Calculated properties

crystal	symmetry	system	measured	method	mean atomic volume [Å³/atom]
Li3POSe3	Cm	-	-	HSE06	19.5
ZnTe	F-43m	+0.75% biaxial strain in the (111) plane	unstrained ZnTe (F-43m): volume 28.08 Å³/atom (diffraction)	PET-OMAD-S (machine-learned potential)	28.3